DFT results

At the DFT (r2SCAN) level, Nb5In(110) surface in C2/m, No. 12 shows a surface energy of 2.15 J/m2. According to RPA, on RPBE's structures, HfTa5C6(111) surface in C2/m, No. 12 (sites: 1) has an adsorption energy of F in the RPA of -2.31 eV. At the r2SCAN+D4 level, AgHgBr3(001) surface in Cmc2_1, No. 36 shows a surface energy of 0.23 J/m2. Experimentally, ZnSnAs2 (I-42d) has a band gap of 0.7 eV (polycrystal, thermal gap from Arrhenius slope of high-temperature conductivity). According to DFT (r2SCAN), chalcopyrite ZnSnAs2 has a calculated band gap of 0.33 eV. At the DFT (r2SCAN) level, Y2InSn3 in Cmmm shows a magnetic moment of 0.00 μB/atom. At the r2SCAN+rVV10 level, GdRuIn5 in P4/mmm, No. 123 shows a density of 8.68 g/cm³, an energy above competing phases of 1 meV/atom, a cohesive energy of 3.85 eV/atom and a states at Fermi level of 0.35 per eV per atom. According to r2SCAN+rVV10, a neutral Bi vacancy in BiGeTe3 in P-31m has a change of the net moment by a vacancy of 0.87 μB. At the DFT-PBEsol level, ZrWSi(210) surface in Pnma, No. 62 shows a work function of 4.46 eV. According to hybrid DFT (HSE06), SrO3 in Aea2, No. 41 has a calculated least direct gap of 4.46 eV. According to DFT (r2SCAN), KVOF4 in P2_1/c, No. 14 has a formation energy of -3.07 eV/atom. According to the study of adsorption in BEEF-vdW (on RPBE's structures), Ir3Ge7-type Mo3Sb7(211) surface has a spread of the adsorption energy of H over BEEF-vdW's ensemble of 0.08 eV, a spread of the adsorption energy of Cl over BEEF-vdW's ensemble of 0.12 eV and a spread of the adsorption energy of H less that of Cl over BEEF-vdW's ensemble of 0.11 eV. According to r2SCAN+rVV10, SrAg2SiSe4 in I222, No. 23 has a density of 5.47 g/cm³, an energy above competing phases of -2 meV/atom and a cohesive energy of 3.85 eV/atom. In experiments on Ba3In2O6 (I4/mmm), the volume is 17.33 Å³/atom (diffraction). At the DFT (r2SCAN) level, Ba3In2O6 in I4/mmm, No. 139 shows a volume of 17.4 Å³/atom. At the DFT (r2SCAN) level, Ta8N10H in P4 (no spin) shows a volume of 10.7 Å³/atom. At the r2SCAN+rVV10 level, SrCaTiNbO6 in F-43m, No. 216 shows a shear modulus of 101 GPa and a Young's modulus of 256 GPa. According to DFT (r2SCAN), AgAuTe(110) surface in C2/m, No. 12 has a work function of 5.04 eV.